## VW2N3 in R32, R32 ordering, 67% unlike pairs
r2SCAN meta-GGA results
near-Fermi-level density of states (DOS, window half-width ≈ 0.4 eV): 0.480 states/eV per atom

## cobalt pentlandite (Co9S8), +2.25% equibiaxial strain in (001)
DFT (PBE) results
near-Fermi-level density of states (DOS, window half-width ≈ 0.4 eV): 0.505 states/eV per atom
E_strained − E_unstrained: 9.515 meV per atom
mean biaxial stress (tension positive): 4.773 GPa

## ordered PdIn1.5Al0.5 in Cmmm
DFT (PBEsol) results
near-Fermi-level density of states (DOS, window half-width ≈ 0.4 eV): 0.392 states/eV per atom

## Ti3Nb3Al2C4 in P-3m1, +3% biaxial strain in the (10-10) plane
MS2 results
near-Fermi-level density of states (DOS, window half-width ≈ 0.4 eV): 0.323 states/eV per atom

## Cd2Os2O7 (cadmium osmate) in Fd-3m
DFT (PBEsol) results
near-Fermi-level density of states (DOS, window half-width ≈ 0.4 eV): 0.539 states/eV per atom

## Ta3VSe10 in Pm, pressure: 5 GPa
DFT (PBEsol) results
near-Fermi-level density of states (DOS, window half-width ≈ 0.4 eV): 0.442 states/eV per atom

## NbMo3N4 in C2/m, (010) in-plane biaxial strain of +1%, no out-of-plane cell relaxation
r2SCAN meta-GGA results
near-Fermi-level density of states (DOS, window half-width ≈ 0.4 eV): 0.440 states/eV per atom

## Ta4AlTe8 in F-43m
RPBE results
remark: doubtful
near-Fermi-level density of states (DOS, window half-width ≈ 0.4 eV): 0.460 states/eV per atom

## ScMn6Ge6 in P6/mmm
RPBE results
near-Fermi-level density of states (DOS, window half-width ≈ 0.4 eV): 0.520 states/eV per atom
DOS spin polarization near EF: 6.10 %
largest local spin magnetic moment μ_spin: 2.071 μB
observed: ordered moment = 1.94 μB (for Mn, 300 K, neutron powder diffraction)

## Ga4Al2Sb2PN3 in Pm, uniaxial strain ∥ [001]: +2.4%
DFT-LDA results
near-Fermi-level density of states (DOS, window half-width ≈ 0.4 eV): 0.225 states/eV per atom

## Sc4Ir7Co in C2/m
DFT (PBE) results
near-Fermi-level density of states (DOS, window half-width ≈ 0.4 eV): 0.837 states/eV per atom

## Ca3Zn4Sb4 in Immm
revPBE results
near-Fermi-level density of states (DOS, window half-width ≈ 0.4 eV): 0.253 states/eV per atom